Computed values

Compound  Symmetry  Case  lab value  Theory  Remark  Result
O6 Pb2 Ti1 Zr1  #38  (010) facet, 12.0 Å thin film  -  MACE-MPA-0 (machine-learned potential)  -  surface energy 0.64 J/m²
Ge6 Mo1 W2  #21  -  -  PBE0  -  calculated band gap 0.00 eV
MnP-type PdSi  #62  -  a = 5.617, b = 3.391, c = 6.153 Å (diffraction, on the paper's own axes), density 7.69 g/cm³  PBEsol  -  lattice constant a 5.544 Å; lattice constant b 3.454 Å; lattice constant c 6.076 Å; density 7.679 g/cm³; mean distance to the nearest neighbour 2.430 Å; shortest distance between two atoms 2.430 Å
BaTiO3  Amm2  neutral Ti vacancy, 30-atom cell  undoped BaTiO3 (tetragonal, P4mm): band gap 3.3 eV  r²SCANh  doubtful: the moment doesn't fit the electron count, so bands are partly filled on this k-mesh  calculated widest gap near the Fermi level 2.739 eV; calculated gap between filled and empty levels 0.000 eV; net spin moment of the cell 1.5 μB; largest spin moment on one atom 0.442 μB
I8 Pb3 Sn1  #10  -  -  PBE+D3  -  hole mass (harmonic mean over directions) 1.025 m_e
SnSiO4  I41md  -  -  r2SCAN  -  volume 9.9 Å³ per atom
Cr1 Pt1 Te2  #164  (11-20) facet, 6.2 Å thin film  -  PBEsol  -  density of states within about 0.2 eV of the Fermi level 0.658 states/eV per atom; largest spin moment on one atom 3.167 μB
Ti  P6/mmm  neutral Ti vacancy (14-fold site), 36-atom cell  -  r2SCAN  -  density of states within about 0.4 eV of the Fermi level 1.049 states/eV per atom
SrSbSe2F  P4/nmm  -  -  HSE06@PBE  doubtful: the gap is so narrow that the bands may be crossed or inverted  calculated band gap 0.09 eV
NbNi2Al  Fm-3m  (110) surface, 8.4 Å film  -  LDA  -  density of states within about 0.2 eV of the Fermi level 0.810 states/eV per atom
Au1 Ga1 Te2  #8  -  -  PBE  -  calculated band gap 0.00 eV
orthorhombic CsPbBr3  -  (010) facet, 6.8 Å thin film  CsPbBr3 (orthorhombic perovskite, Pnma): ionisation energy 6.53 eV (film, UPS with fitted band onset)  PBE+D3(BJ)  -  ionization energy 5.67 eV
Cu1 In1 S1 Se1  #9  (010) facet, 4.0 Å thin film  -  r2SCAN  -  ionization energy 5.56 eV
As2 In3 P1  #25  Ge substituting for P, 1 of 4 replaced  -  WC  doubtful: it includes the strain energy of another functional's geometry  substitution energy 1.18 eV
A15 Nb3Ga  -  neutral Ga antisite on the Nb site, 32-atom supercell, Nb-rich conditions  -  r2SCAN  -  formation energy 0.58 eV
Ga1 S1  -  two-dimensional structure  -  HSE06  -  calculated widest gap near the Fermi level 3.588 eV; calculated gap between filled and empty levels 3.588 eV
C2 N3 Nb5  #8  Ta substituting for Nb (site 3 of 5), 1 of 15 replaced  -  AM05  -  density of states within about 0.4 eV of the Fermi level 0.452 states/eV per atom
Mg1 O2  #166  (11-20) facet, 7.9 Å thin film  -  PBEsol  -  electron affinity 2.27 eV
fluorite-type LuH2  Fm-3m  neutral C interstitial, 24-atom cell, H-rich  -  TPSS  doubtful: it includes the strain energy of another functional's geometry  formation energy 1.44 eV
CoNiAl2  P4/mmm  (110) surface, 8.0 Å film  -  PBE  doubtful: it includes the strain energy of another functional's geometry  surface energy 1.75 J/m²
Ba4Ge2Se4TeS3  Pm  -  -  r2SCAN  -  mean distance from Te to its nearest neighbour 2.580 Å; mean distance from S to its nearest neighbour 2.221 Å
B2 Mo1  -  slab model of the (11-20) surface, thickness: approx. 11 Å  -  PBEsol  -  work function 5.31 eV
beta-MoSi2  -  (0001) facet, 6.6 Å thin film  -  PBE  doubtful: it includes the strain energy of another functional's geometry  surface energy 2.06 J/m²
Ga3 Ge2  #166  (10-11) facet, 10.5 Å thin film  -  r2SCAN  -  work function 4.19 eV